Calculated properties

In2GaAs3 (Cm)
functional: GGA-PBE
energy of formation: -0.25 eV/atom

Ru2Rh (Cmcm), -0.8% uniaxial strain along [100]
functional: PET-OMat-S (machine-learned potential)
energy relative to the unstrained cell: 1.155 meV/atom
uniaxial stress, positive in tension: -3.393 GPa

InAl (Pm-3m), fixed InSn cell
functional: GGA-PBE
density of states within about 0.2 eV of the Fermi level: 0.535 states/eV per atom
mean Fermi velocity: 12.30 10⁵ m/s

NaMgAlO3 (C2/c)
functional: r²SCAN
mean electron mass: 0.37 m_e

ZnGeSe2, freestanding sheet
functional: GGA-PBEsol
mean distance to the nearest neighbour: 2.459 Å
height between the outermost atoms: 4.520 Å
lattice constant a: 3.889 Å
mean distance from the Zn site to its 4 nearest neighbours: 2.397 Å

Mo2SSe3 (P-3m1), (0001) biaxial strain, ε = +0.75%
functional: LDA
hole mass (harmonic mean over directions): 0.792 m_e
energy relative to the unstrained cell: 1.608 meV/atom
mean in-plane stress, positive in tension: 1.801 GPa

IrRh2NiAl4 (Pmm2)
functional: LDA
remark: doubtful: it includes the strain energy of another functional's geometry
energy of formation: -0.94 eV/atom

SrMg2Al2 (Cm)
functional: PET-OMat-S (machine-learned potential)
lowest optical phonon at the zone centre (negative if imaginary): 76.01 cm⁻¹

Mg3ZnO4 (Cmmm)
functional: MACE-MPA-0 (machine-learned potential)
bulk modulus: 154 GPa

WMo3S3Se5 (P3m1), +3% biaxial strain in the (0001) plane, other dimensions held
functional: GFN1-xTB (tight binding)
hole mass (harmonic mean over directions): 1.224 m_e
energy relative to the unstrained cell: 17.93 meV/atom
mean in-plane stress, positive in tension: 4.831 GPa

TiSSe (P3m1)
functional: PBE+D3(BJ)
density of states within about 0.2 eV of the Fermi level: 0.251 states/eV per atom
mean Fermi velocity: 3.682 10⁵ m/s
shear modulus (Hill average): 31.01 GPa
Young's modulus (Hill average): 74.76 GPa
elastic constant C11: 125.4 GPa
elastic constant C12: 26.09 GPa

γ-TaNO, ε_[100] = -0.8%, uniaxial
functional: RPBE
remark: doubtful
hole mass (harmonic mean over directions): 1.126 m_e

In3Al5As8 (Cm)
functional: GGA-PBEsol
energy of formation: -0.33 eV/atom

Mn2PtNiSb2 (P-62m)
functional: GGA-PBE
density of states within about 0.4 eV of the Fermi level: 0.640 states/eV per atom
spin polarisation near the Fermi level: -24.86 %
largest spin moment on one atom: 3.545 μB

TlI-type SnS
functional: LDA
volume: 22.2 Å³/atom
experiment: SnS (Pnma): volume 24.54 Å³/atom (diffraction)

Al3P2As (P3m1), -0.75% uniaxial strain along [1-100]
functional: GGA-PBE
lattice constant a: 3.918 Å
lattice constant c: 19.43 Å
density: 2.786 g/cm³
mean distance to the nearest neighbour: 2.404 Å
shortest distance from As to its first shell of neighbours: 2.432 Å
longest distance from As to its first shell of neighbours: 2.482 Å

Cu7Al (P2/m)
functional: GGA-PBEsol
remark: doubtful: it includes the strain energy of another functional's geometry
energy of formation: -0.06 eV/atom

willemite-II Si3N4 (I-43d), +0.75% uniaxial strain along [111]
functional: PET-OMat-S+D3(BJ) (machine-learned potential)
energy relative to the unstrained cell: 0.864 meV/atom
uniaxial stress, positive in tension: 3.830 GPa

Pb2NBr (R-3m)
functional: GGA-PBE
volume: 24.3 Å³/atom

Li2NbAsO6 (R3)
functional: GGA-PBE
calculated band gap: 2.65 eV

V2Mo2O11 (R-3m)
functional: r²SCAN+D3(BJ)-ATM
mean electron mass: 0.69 m_e

SiC7 (P-43m), (001) biaxial strain, ε = +1.6%
functional: GFN1-xTB (tight binding)
remark: without LO-TO splitting
top optical phonon: 1199 cm-1

VIrSi2 (Pmc21), (001) biaxial strain, ε = -1%
functional: PET-MAD-S 1.6 (machine-learned potential)
energy relative to the unstrained cell: 2.014 meV/atom
mean in-plane stress, positive in tension: -1.967 GPa

WMoSe4 (P21/m), -1.2% uniaxial strain along [100]
functional: PBE+D3(BJ)
volume: 20.2 Å³/atom